DFT results

crystal; symmetry; system; method; remark; magnetic moment per atom [μB/atom]; experiment
Ba2LaRuO6; P-1; +2% uniaxial strain along [100], other dimensions held; HSE06@PBE; -; 0.30; -
rock-salt NdS; -; -1.2% uniaxial strain along [001]; GGA-PBE; -; 1.82; -
MnNi; #166; -; GGA-PBE; doubtful; 0.53; -
rhombohedral FeF3; R-3c; +3% biaxial strain in the (0001) plane, other dimensions held; r²SCAN; -; 0.00; -
NaS2Sm; #166; -; r²SCAN; -; 1.25; -
FeMnTe2; -; two-dimensional crystal, +2% uniaxial strain in its plane, at right angles to a shortest lattice vector, other dimensions held; PW91; -; 0.95; -
BaAl2RuO6; P21/m; -; GGA-PBEsol; -; 0.20; -
CoCu3; #65; -1.5% biaxial strain in the (001) plane; GGA-PBEsol; -; 0.32; -
alpha-Fe2O3; #167; -; TPSS; -; 0.00; saturation moment per atom 0.002 μB (α (hematite), in a saturating field, along perpendicular to [111], weak ferromagnetic moment of canted antiferromagnet)
AsBaClMn; #8; +2.4% biaxial strain in the (001) plane; vdW-DF-C09; -; 0.00; -
BaCCoO2; #123; on the lattice of SrCoCO2; GGA-PBE; -; 0.14; -
Co7Ir3; #156; -; r2SCAN+rVV10; -; 1.38; -
S2V; -; two-dimensional crystal, on the lattice of VSe2; r²SCAN; -; 0.33; -
FeNi6Pt; #123; -4.5% biaxial strain in the (001) plane; r²SCAN; -; 0.92; -
InMo4Se8; #216; -; GGA-PBE; -; 0.07; -
Co2MnGe; Fm-3m; -; r²SCAN; -; 1.26; saturation moment per atom 1.278 μB (saturation magnetisation)